First-principles data

According to r2SCAN meta-GGA, In3Ir2Y3 [P-62m, No. 189] has an E_form of -0.74 eV atom⁻¹.

At the r2SCAN meta-GGA level, La6Pd13Zn4 [Im-3m, No. 229] shows an E_form of -0.83 eV atom⁻¹.

At the r2SCAN meta-GGA level, Gd3InO6 [R-3, No. 148] shows an E_form of -3.25 eV atom⁻¹.

According to r2SCAN meta-GGA, AgCa2In [Pmma, No. 51] has an E_form of -0.43 eV atom⁻¹.

At the r2SCAN meta-GGA level, aluminum arsenite [R-3, No. 148] shows an E_form of -2.29 eV atom⁻¹.

At the r2SCAN+rVV10 level, Bi4Hf5 [I4/m, No. 87] shows an E_form of -0.23 eV atom⁻¹.

According to r2SCAN meta-GGA, B3Co10Fe [Fm-3m, No. 225] has an E_form of -0.08 eV atom⁻¹.

At the r2SCAN meta-GGA level, 2H-CuO2Y shows an E_form of -2.60 eV atom⁻¹.

According to r2SCAN meta-GGA, Ga6La2Sr [P6/mmm, No. 191] has an E_form of -0.75 eV atom⁻¹.

According to r2SCANh, orthorhombic lanthanum yttrium oxide [Pnma, No. 62] has an E_form of -3.79 eV atom⁻¹.

According to r2SCAN meta-GGA, Ga5As3Se3 [Pmm2] has an E_form of -0.56 eV atom⁻¹.

At the r2SCAN meta-GGA level, Ca2O4Pt [I4/mmm, No. 139] shows an E_form of -2.01 eV atom⁻¹.

At the r2SCAN meta-GGA level, Al3O7P [R3m, No. 160] shows an E_form of -3.05 eV atom⁻¹.

At the r2SCAN meta-GGA level, Al2SZr4 [C2/m, No. 12] shows an E_form of -0.83 eV atom⁻¹.

Experimentally, CdSO4 (Pmn21) has a formation enthalpy of -933.2 kJ/mol (powder, standard thermochemical table). According to r2SCAN+rVV10, alpha-cadmium sulphate [Pmn21, No. 31] has an E_form of -1.58 eV atom⁻¹.

At the r2SCAN meta-GGA level, Ag3InRb2 [Pmma, No. 51] shows an E_form of -0.06 eV atom⁻¹.